As measured, BaTeO3 (P21/m) has a volume of 18.76 Å³/atom (diffraction). With r2SCAN, we obtain for barium tellurite (BaTeO3) [#160] a mean atomic volume of 17.6 Å³ per atom.
In experiments on CuSe (P63/mmc), the formation enthalpy is -39.6 kJ/mol (at 298 K, by calorimetry). With r²SCAN+rVV10, we obtain for CuSe [Pa-3] an E_f of -0.10 eV atom⁻¹.
Calculations on SrHfAs2 [#166] (temperature: 300, grain: 50) with Boltzmann equation in PET-MAD, on a structure that the potential relaxed and DFT didn't yield an isotropic average of the lattice thermal conductivity κ_l at 300 K from MLP-based BTE calculations of 4.79 W m-1 K-1, a κ_L along the highest-κ_L direction (BTE, MLIP, 300 K) of 5.01 W m-1 K-1, a LTC in the most thermally resistive direction at 300 K from the phonon Boltzmann equation with MLIP force constants of 4.35 W m-1 K-1, a ratio of κ_L along the most conductive direction to that along the least conductive at 300 K (Boltzmann transport, ML interatomic potential) of 1.15, a Tr(κ_L)/3 of the isotope-pure crystal at 300 K from the phonon Boltzmann equation with an ML interatomic potential of 4.81 W m-1 K-1 and a phonon ⟨Γ/ω⟩ at 300 K (MLIP, BTE) of 0.9 %.
Calculations on Na3Al3(BO3)4 [I-43d] with r2SCAN yield a mass density of 2.07 g/cm3, an energy above the convex hull of competing phases of 32 meV atom⁻¹ and a cohesive energy E_c of 6.06 eV atom⁻¹.
Calculations on Cs2SrH2F2 [Pbam] with r²SCAN+rVV10 yield a mass density of 3.81 g/cm3, an energy above the convex hull of competing phases of 81 meV atom⁻¹ and a cohesive energy E_c of 3.35 eV atom⁻¹.
As measured, LiYF4 (I41/a) has a highest zone-centre phonon of 447 cm⁻¹ (Raman). Calculations on YLF (YLF) with r²SCAN+rVV10 (remark: without LO-TO splitting) yield a highest optical phonon frequency at Γ of 490 cm-1.
Calculations on RbTi2N3 [P-3m1] with PBEsol, of the electrons alone, at long wavelengths yield an index of refraction of 3.337 and an optical birefringence of 1.108.
Calculations on TiGeO4 [#13] with PBEsol (remark: without LO-TO splitting) yield a highest optical phonon frequency at Γ of 781 cm-1.